Calculated properties

According to r²SCAN, cotunnite-type SrH2 has a length of lattice vector a of 6.346 angstrom, a unit-cell parameter b of 3.844 angstrom and a cell parameter along the c axis of 7.297 angstrom. As measured, it has a = 6.361, b = 3.857, c = 7.303 Å (293 K, diffraction, on the paper's own axes).
At the OFR2 level, ε-Cu3Sn (space group Cmcm, no. 63) shows a length of lattice vector a of 5.449 angstrom, a unit-cell parameter b of 47.722 angstrom and a cell parameter along the c axis of 4.256 angstrom. In the lab, it shows a = 5.52, b = 47.79, c = 4.333 Å (293 K, diffraction, on the paper's own axes).
At the HSE level, K2WO4 (potassium tungsten oxide) (space group C2/m, no. 12) shows a length of lattice vector a of 12.460 angstrom, a unit-cell parameter b of 6.201 angstrom, a cell parameter along the c axis of 7.614 angstrom and a unit cell parameter beta of 116.23 °. Measurements on K2WO4 (C2/m) find a = 12.39, b = 6.105, c = 7.56 Å (crystal structure determination, on the paper's own axes).
According to revTPSS, alpha-Cd3P2 (space group P42/nmc, no. 137) has a length of lattice vector a of 8.757 angstrom and a cell parameter along the c axis of 12.277 angstrom. As measured, it has a = 8.764 Å (tetragonal).
At the RPBE level, gray Se (remark: it relaxed far from the starting structure) shows a length of lattice vector a of 6.129 angstrom and a cell parameter along the c axis of 5.004 angstrom. As measured, it has a = 4.36, c = 4.95 Å (gray, 298 K).
At the optB88-vdW level, CsIO3 (space group R3m, no. 160) shows a length of lattice vector a of 6.568 angstrom and a cell parameter along the c axis of 8.097 angstrom. In the lab, it shows a = 6.605, c = 8.087 Å (296 K, diffraction).
According to r²SCAN+rVV10, EuGa2Se4 (europium gallium selenide) (space group Fddd, no. 70) has a length of lattice vector a of 12.751 angstrom, a unit-cell parameter b of 21.216 angstrom and a cell parameter along the c axis of 21.424 angstrom. When it is measured, a = 12.736, b = 21.336, c = 21.579 Å (diffraction, on the paper's own axes).
At the BEEF-vdW level, B1 YN shows a length of lattice vector a of 4.913 angstrom. Experiment gives YN (Fm-3m) a = 4.877 Å (NaCl type, 296 K).
At the GGA-PBEsol level, Ta4AlC3 (space group P63/mmc) shows a length of lattice vector a of 3.111 angstrom and a cell parameter along the c axis of 24.066 angstrom. In experiments on Ta4AlC3 (P63/mmc), a = 3.08, c = 23.7 Å (MAX phase).
At the rev-vdW-DF2 level, AlB2-type ScB2 shows a length of lattice vector a of 3.135 angstrom and a cell parameter along the c axis of 3.507 angstrom. In experiments on it, a = 3.146, c = 3.517 Å (AlB2 type).
At the AM05 level, rock-salt GdAs shows a length of lattice vector a of 5.809 angstrom. As measured, GdAs (Fm-3m) has a = 5.86 Å (NaCl structure).
According to r²SCAN+D4, fct FePt has a length of lattice vector a of 2.725 angstrom and a cell parameter along the c axis of 3.716 angstrom. In experiments on FePt (P4/mmm), a = 2.724, c = 3.72 Å (X-ray diffraction).
At the vdW-DF-cx level, RuIn3 (space group P42/mnm) shows a length of lattice vector a of 6.998 angstrom and a cell parameter along the c axis of 7.239 angstrom. Experiment gives it a = 7.003, c = 7.247 Å (diffraction).
At the rev-vdW-DF2 level, Nb2CAs MAX phase (space group P63/mmc) shows a length of lattice vector a of 3.326 angstrom and a cell parameter along the c axis of 11.943 angstrom. When it is measured, a = 3.31, c = 11.9 Å (MAX phase).
At the PBE0 level, perovskite EuTiO3 (space group Pm-3m, no. 221) shows a length of lattice vector a of 3.895 angstrom. Experimentally, it has a = 3.89 Å (cubic perovskite).
According to PBE+D3, HgCdSBr (space group Cmmm, no. 65) has a length of lattice vector a of 9.535 angstrom, a unit-cell parameter b of 16.528 angstrom and a cell parameter along the c axis of 5.479 angstrom.
At the vdW-DF3-opt2 level, CrF3 (chromium fluoride) (space group R-3c, no. 167) shows a length of lattice vector a of 4.904 angstrom and a cell parameter along the c axis of 13.295 angstrom. Measurements on CrF3 (R-3c) find a = 4.989, c = 13.219 Å (VF3 type).
According to GGA-PBEsol, α-BiB3O6 (space group C2) has a length of lattice vector a of 6.980 angstrom, a unit-cell parameter b of 5.264 angstrom, a cell parameter along the c axis of 6.572 angstrom and a unit cell parameter beta of 105.23 °. Experiment gives BiB3O6 (C2) a = 7.12, b = 4.995, c = 6.508 Å (four-circle X-ray diffraction, on the paper's own axes).
At the HSE level, CsSbS2 (space group P21/c, no. 14) shows a length of lattice vector a of 7.946 angstrom, a unit-cell parameter b of 9.987 angstrom, a cell parameter along the c axis of 7.070 angstrom and a unit cell parameter beta of 101.04 °. When it is measured, a = 7.715, c = 7.059 Å (structure determination, on the paper's own axes).
At the r²SCAN level, CsBiGeS4 (space group P21/c, no. 14) shows a length of lattice vector a of 6.656 angstrom, a unit-cell parameter b of 6.985 angstrom, a cell parameter along the c axis of 19.363 angstrom and a unit cell parameter beta of 111.79 °.
According to PBE+D3, Cs2Ag2TiS4 (cesium silver titanium sulfide) (space group P42/mcm, no. 132) has a length of lattice vector a of 5.978 angstrom and a cell parameter along the c axis of 13.628 angstrom. Measurements on it find a = 6.024, c = 13.566 Å (153 K, X-ray diffraction).
According to BLYP, ZrB12 (zirconium boride) (space group Fm-3m, no. 225) has a length of lattice vector a of 7.450 angstrom. As measured, it has a = 7.408 Å.
At the rVV10 level, antifluorite Na2Se (space group Fm-3m, no. 225) shows a length of lattice vector a of 6.816 angstrom. When it is measured, a = 6.809 Å (antifluorite).
According to PBE+D3, Cs2CrO4 (cesium chromium oxide) (space group Pnma, no. 62) has a length of lattice vector a of 8.466 angstrom, a unit-cell parameter b of 6.326 angstrom and a cell parameter along the c axis of 11.280 angstrom. Experiment gives it a = 8.363, b = 6.226, c = 11.135 Å (diffraction, on the paper's own axes).
At the revPBE level, Pr3Ga3Ge2O10S3 (space group P-62c, no. 190) shows a length of lattice vector a of 10.309 angstrom and a cell parameter along the c axis of 7.516 angstrom.
According to BEEF-vdW, spinel CoCr2O4 (space group Fd-3m, no. 227) has a length of lattice vector a of 8.417 angstrom. Experiment gives CoCr2O4 (Fd-3m) a = 8.335 Å (cubic spinel, ceramic, powder diffraction).
At the HSEsol level, NaCl-type YbSe shows a length of lattice vector a of 5.880 angstrom. When it is measured, a = 5.933 Å (B1).
At the HSE06+D3 level, Ba3Dy2P4S16 (space group Pbcn) shows a length of lattice vector a of 18.815 angstrom, a unit-cell parameter b of 10.113 angstrom and a cell parameter along the c axis of 12.436 angstrom. In experiments on Ba3Dy2P4S16 (Pbcn), a = 19.112, b = 10.265, c = 12.602 Å (293 K, diffraction, on the paper's own axes).
According to vdW-DF-cx, Os2Si3 (osmium silicide) (space group Pbcn, no. 60) has a length of lattice vector a of 11.170 angstrom, a unit-cell parameter b of 8.988 angstrom and a cell parameter along the c axis of 5.594 angstrom. As measured, it has a = 11.094, b = 8.927, c = 5.551 Å (diffraction, on the paper's own axes).
According to r²SCAN, Pd2HfIn (space group Fm-3m) has a length of lattice vector a of 6.546 angstrom. In experiments on it, a = 6.53 Å (polycrystal, powder XRD).
At the GGA-PBEsol level, SrCd2Sb2 (strontium cadmium antimonide) (space group P-3m1, no. 164) shows a length of lattice vector a of 4.705 angstrom and a cell parameter along the c axis of 7.721 angstrom. As measured, it has a = 4.709, c = 7.822 Å (diffraction).
According to AM05, α-Zn2SiO4 has a length of lattice vector a of 13.991 angstrom and a cell parameter along the c axis of 9.302 angstrom. Experiment gives it a = 13.96, c = 9.35 Å (S1_3 type).